Computed values

Experimentally, unstrained Ge0.8Si0.2 (alloy, Fd-3m) has a band gap of 0.86 eV (single crystal). PBE predicts that orthorhombic Ge4Si [Imma, #74] (biaxial ε∥ = +1.5%, (001) plane) (remark: doubtful: the gap is so narrow that the bands may be crossed or inverted) has a calculated band gap of 0.09 eV.
PBE0 gives TiGeO4 [P-421m] (-2.25% biaxial strain in the (001) plane, other dimensions held) a calculated band gap of 4.03 eV.
Measurements on Al0.5In0.5N (alloy, wurtzite, P63mc) find an optical gap of 2.56 eV (film, sputtered on sapphire, degenerate n-type 10^20-10^21 cm-3, Burstein-Moss shifted). PBE0@PBE gives trigonal InAlN2 [P3m1, #156] a calculated band gap of 2.26 eV.
PBEsol gives cubic Ti2B [Fd-3m, #227] (at the lattice parameters of Ti2C) a calculated band gap of 0.00 eV.
Measurements on BAs (F-43m) find a band gap of 1.83 eV (zincblende, single crystal, UV-Vis transmission). TASK predicts that cubic BAs [F-43m] has a calculated band gap of 1.59 eV.
LDA gives orthorhombic Cs4Ge3S3 [Fmm2, #42] a calculated band gap of 0.00 eV.
rev-vdW-DF2 gives Sn8SSe7 [Cm] a calculated band gap of 0.71 eV.
Experiment gives unstrained HgCl (I4/mmm) a band gap of 3.5 eV. HSE06@PBE predicts that HgCl [I4/mmm] (+2% biaxial strain in the (100) plane, other dimensions held) has a calculated band gap of 3.37 eV.
HSE06 gives orthorhombic FeSeO4 [Cmcm, #63] (remark: not the ground state) a calculated band gap of 0.00 eV.
r²SCAN+rVV10 predicts that HfTiN2 [C2/m] (+2.4% biaxial strain in the (001) plane) has a calculated band gap of 0.00 eV.
PBEsol gives Fe3Co2Mn [Cmmm] a calculated band gap of 0.00 eV.
PBE0 gives trigonal MgCd3S2Se2 [P3m1, #156] a calculated band gap of 2.57 eV.
PBEsol gives hexagonal BaFe2S4 [P6322, #182] ([11-20] axis strained uniaxially by +2%) a calculated band gap of 0.46 eV.
When WMoS2Se2 (alloy, P63/mmc) is measured, the optical gap is 1.74 eV (nanostructure, UV-Vis absorbance). HSE06 predicts that WMoS2Se2 [P3m1] has a calculated band gap of 1.26 eV.
AM05 gives orthorhombic TaWSi4 [Cmmm, #65] ([001] axis strained uniaxially by -1.5%) a calculated band gap of 0.00 eV.
HSE03 gives monoclinic Ce3TiO8 [C2/m, #12] a calculated band gap of 3.12 eV.
HSE06 gives tetragonal LuScAl2O6 [I-42m, #121] a calculated band gap of 4.77 eV.
PBEsol gives rhombohedral Ru2IrNiAl4 [R-3m, #166] a calculated band gap of 0.00 eV.
As measured, unstrained BaNi2As2 (I4/mmm) has a band gap of 0 eV (metallic, no gap). PBEsol gives tetragonal BaNi2As2 ([001] axis strained uniaxially by +1.5%) a calculated band gap of 0.00 eV.
PBE0@PBE gives tetragonal AlB3N4 [P-4m2, #115] (biaxial ε∥ = -3%, (110) plane) a calculated band gap of 5.18 eV.
PBEsol predicts that BaCaHfZrO6 [Pmmm] has a calculated band gap of 3.35 eV.
PBE gives orthorhombic TiNbGa2 [Pmmm, #47] (biaxial ε∥ = -1.5%, (001) plane) a calculated band gap of 0.00 eV.
PBE0@PBE predicts that Ge4Se3Te [Pm] has a calculated band gap of 1.54 eV.
r2SCAN predicts that tetragonal SrC2 [I4/mmm, #139] has a calculated band gap of 2.00 eV.